Formula	Space group	Functional	Shear elastic modulus [GPa]	Modulus of elasticity in tension [GPa]	lab value
ErMn₆Sn₆	P6/mmm, #191	r2SCAN	50	119	-
Sc₃Ni₂Zn₃	P6̄2m, #189	r2SCAN	33	88	-
Al₄SiC₄	Pnma, #62	r2SCAN+rVV10	135	324	-
DySb₃S₆	P2₁/m, #11	r2SCAN+rVV10	20	51	-
Sc2UO6	P-31m	r2SCAN	85	222	-
CaGa2P2	P63/mmc	r2SCAN+rVV10	54	131	-
wollastonite-1A (CaSiO₃)	-	r2SCAN	51	131	-
VSeCl	I4̄m2, #119	r2SCAN	23	57	-
AuGeTe	Pmn2₁, #31	r2SCAN	12	31	-
Ru2MnAl	Fm-3m	r2SCAN	141	348	-
SrInAlTe₄	P4/nbm, #125	r2SCAN	14	36	-
Cs₅AgTi₆Se₂₇	P31c, #159	r2SCAN+rVV10	10	25	-
Ti₄CNS₂	P3̄m1, #164	r2SCAN	133	323	-
Sc₄In₂O₉	P3̄c1, #165	r2SCAN+rVV10	80	209	-
Sc₃TiN₄	Cmmm, #65	r2SCAN	183	436	-
MgV₅O₁₂	P1, #1	r2SCAN+U	36	92	-
Sm₃AlO₆	Cmc2₁, #36	r2SCAN	64	168	-
Cd4TeS3	P-43m	r2SCAN+rVV10	15	41	-
Y₃FeO₆	R3̄, #148	r2SCAN+U	64.3	170	-
SrPtCd	Pnma, #62	r2SCAN	26	68	-
Sn4SbSe7	Cm	r2SCAN+rVV10	17	43	-
CsCl-type NiAl	-	r2SCAN	84	218	shear modulus = 71.5 GPa (polycrystal, 295 K), Young's modulus = 206 GPa (B2)
Cs₂SiS₃	C2/m, #12	r2SCAN	7	19	-
ErAuAl₄Ge₂	R3̄m, #166	r2SCAN	56	139	-